We ran GGA-PBEsol on Hf2ZrCN2 (C2/m) (Immm order) (remark: doubtful: it includes the strain energy of another functional's geometry) and found that its total-energy difference E − E(ordered C2) is 0.996 meV atom⁻¹. We ran GGA-PBE on NiZrF6 (Fm-3m) and found that its largest on-site spin moment is 1.735 μ_B. We ran PET-OMat-S (machine-learned potential) on Li$_2$PbHfSe$_4$ (Pmm2) and found that its softest optical mode frequency at q = 0 (negative if unstable) is -44.07 cm⁻¹. We ran HSE06@PBE on Y$_2$InGa$_3$N$_6$ (P31m) (biaxial ε$_∥$ = -3%, (0001) plane) and found that its calculated band gap E$_g$ is 2.1 eV. We ran r²SCAN on PdNi$_2$ (Immm) (ferromagnetically ordered) and found that its total magnetic moment per atom is 0.6 μB/atom. We ran MACE-MPA-0 (machine-learned potential) on zinc blende gallium(III) nitride (biaxial ε$_∥$ = +0.75%, (001) plane) and found that its strain-induced change in total energy is 0.871 meV atom⁻¹ and its average in-plane normal stress (+ tensile, − compressive) is 1.590 GPa. When Si$_2$GeO$_6$ (C222) (biaxial ε$_∥$ = -0.8%, (001) plane) is calculated with PBE0@PBE, the calculated band gap E$_g$ is 7.3 eV. When β-Mn2V2O7 (C2/m) (+3% biaxial strain in the (100) plane) is calculated with PET-OMat-S (machine-learned potential), the mean atomic volume is 14 Å³/atom. As measured, unstrained Mn2V2O7 (C2/m) has a volume of 12.85 Å³/atom (diffraction). We ran SCAN on LiAuSb (P4/nmm) (-1% biaxial strain in the (100) plane) and found that its density of states within about 0.2 eV of the Fermi energy is 0.479 states/eV per atom. We ran GGA-PBEsol on LiNiH$_2$ (P4/mmm) (at 10 GPa) and found that its density of states within about 0.2 eV of the Fermi energy is 0.167 states/eV per atom and its mean carrier speed at the Fermi energy is 7.405 10⁵ m/s. When Rh2Ni (P-3m1) is calculated with MACE-MPA-0 (machine-learned potential), the modulus of rigidity (Hill average) is 120.6 GPa, the VRH Young's modulus is 311.4 GPa, the C11 is 434.5 GPa, the C12 is 170.0 GPa, the C13 is 148.8 GPa and the C33 is 434.5 GPa. We ran PET-MAD-S 1.6+D3(BJ) (machine-learned potential) on AlBNAs (P$\bar{6}$m2) and found that its mean atomic volume is 16 Å³/atom. We ran B3LYP on SrMnBi$_2$ (I$\bar{4}$m2) (uniaxially strained by +0.75% along [110]) (remark: doubtful: the step to a band edge, which was taken from another method's bands, may not hold here) and found that its calculated band gap E$_g$ is 1.0 eV. We ran r²SCAN on In$_2$GaAlP$_4$ (P$\bar{4}$m2) and found that its mean atomic volume is 23 Å³/atom. We ran r²SCAN on SnGeSeS$_3$ (P1) (uniaxially strained by -1.5% along [001]) and found that its calculated band gap E$_g$ is 2.2 eV. We ran PET-OMAD-S (machine-learned potential) on ZnTiIr2 (Fm-3m) (-0.8% biaxial strain in the (111) plane) and found that its strain-induced change in total energy is 2.658 meV atom⁻¹ and its average in-plane normal stress (+ tensile, − compressive) is -3.902 GPa. We ran PBE+D3(BJ) on NbPCl (P-6m2) and found that its mass density is 4.782 g/cm^3, its mean distance to the closest neighbouring atom is 2.498 Å, its cell length a is 3.256 Å, its c is 24.11 Å and its average Cl-site bond length (3 nearest neighbors) is 2.543 Å. When Cs$_2$AlGaS$_4$ (C2) (biaxial ε$_∥$ = -2.4%, (001) plane) is calculated with rev-vdW-DF2, the mean atomic volume is 30 Å³/atom. When Nb2Se5 (Pmmn) is calculated with SevenNet-0 (machine-learned potential), the softest optical mode frequency at q = 0 (negative if unstable) is 22.76 cm⁻¹. When KBiTe$_2$ (R$\bar{3}$m) (biaxial ε$_∥$ = -0.8%, (0001) plane) is calculated with WC (remark: doubtful), the directional harmonic mean hole mass ⟨1/m$_h$*⟩⁻¹ is 1.168 m₀. When W$_3$MoTe$_8$ (Pm) (at 1.5 GPa) is calculated with PBE+D3(BJ), the mean atomic volume is 24 Å³/atom. We ran GGA-PBE on WZ indium(III) phosphide and found that its mass density is 4.606 g/cm^3, its mean distance to the closest neighbouring atom is 2.573 Å, its cell length a is 4.198 Å, its c is 6.888 Å and its average P-site bond length (4 nearest neighbors) is 2.575 Å. In the lab, InP (P63mc) shows a = 4.142, c = 6.801 Å (nanostructure, X-ray diffraction). In the lab, InP (zincblende, F-43m) shows a density of 4810 kg/m³, or 4.81 g/cm³ (298 K). We ran PET-OMat-S (machine-learned potential) on Fe$_3$CoPtNi (P3m1) (biaxial ε$_∥$ = -1.5%, (0001) plane) and found that its mean atomic volume is 12 Å³/atom. When TaTiSi$_2$ (Pmmm) (keeping the ZrTiSi$_2$ lattice) is calculated with GGA-PBEsol, the calculated band gap E$_g$ is 0.0 eV. When SnSTe (P6$_3$mc) is calculated with r2SCAN+D3(BJ), the mean atomic volume is 26 Å³/atom. When an ultrathin sheet of Mo$_2$SeS$_3$ (uniaxially strained by -1.6% along a shortest lattice vector) is calculated with HSE06@PBE, the calculated direct band gap is 2.272 eV. We ran GGA-PBE on MgMnCo2Ag2 (P21/m) and found that its density of states within about 0.4 eV of the Fermi energy is 0.915 states/eV per atom, its spin polarization near the Fermi level is -23.73 % and its largest on-site spin moment is 2.881 μ_B. When Li$_4$PCl (R$\bar{3}$m) (biaxial ε$_∥$ = -4.5%, (0001) plane) is calculated with GGA-PBEsol, the mean atomic volume is 16 Å³/atom. When Pb$_3$Zr$_2$TiO$_9$ (Pm) (biaxial ε$_∥$ = +1.6%, (010) plane) is calculated with HSE, the calculated direct band gap is 4.186 eV. When GeSi$_7$C$_8$ (P3m1) is calculated with GFN1-xTB (tight binding), the C13 is 81.52 GPa, the C33 is 446.4 GPa, the C44 is 111.3 GPa, the VRH Poisson's ratio is 0.229, the hardness (Vickers, empirical estimate) is 19.93 GPa and the aggregate compressional wave velocity V$_P$ is 10.63 km/s. We ran GGA-PBEsol on lutetium niobate (P2/c) and found that its B$_0$ is 164 GPa. When In$_5$PAs$_4$ (I$\bar{4}$m2) is calculated with PBE0, the calculated direct band gap is 0.830 eV.